KCuSe (Cmcm); AM05; volume 35.0 Å³/atom; vs experiment: KCuSe (P63/mmc): volume 24.06 Å³/atom (diffraction)
tetragonal Ru2Al3 (I4/mmm, no. 139), -4.5% equibiaxial strain in (110); OFR2; volume 12.6 Å³/atom
orthorhombic MgZn5GeO8 (Immm, no. 71); MACE-MPA-0 (machine-learned potential); volume 10.7 Å³/atom
orthorhombic InGa5NPAs4 (Pmm2, no. 25); HSE06; volume 21.0 Å³/atom
tetragonal ordered AuIn0.5Ga0.5Se2 (I-4, no. 82); HISS+SOC; volume 25.5 Å³/atom
rhombohedral CaPdLiZn (R3m, no. 160); WC; volume 20.0 Å³/atom
rhombohedral Pb2Hg2Zn3Te7 (R3m, no. 160); PBEsol; volume 34.3 Å³/atom
Pb3Sn2SeTe4 (R-3m), -0.8% biaxial strain in the (11-20) plane; PET-OMat-S (machine-learned potential); volume 33.0 Å³/atom